{"formula": "wakefieldite (YVO4)", "xc": "PBE+U", "volume per atom [Å³/atom]": 14, "experiment": "volume 13.28 Å³/atom (diffraction)"}
{"formula": "CdI2-type TiCl2", "sg": "P-3m1", "xc": "r2SCAN0", "calculated band gap [eV]": 4.0}
{"formula": "CsDyCdSe3", "sg": "Cmcm", "xc": "r2SCANh", "remark": "4f levels left out", "calculated minimum direct energy gap [eV]": 3.23, "experiment": "band gap 2.51 eV (single crystal, (001) face)"}
{"formula": "Ag3VO4", "sg": "C2/c", "xc": "rVV10", "a-axis lattice constant [angstrom]": 10.254, "lattice parameter b [angstrom]": 5.030, "unit cell dimension c [angstrom]": 10.308, "β angle [°]": 115.89, "experiment": "a = 10.188, b = 4.975, c = 10.201 Å (single crystal, 153 K, single-crystal X-ray diffraction, on the paper's own axes)"}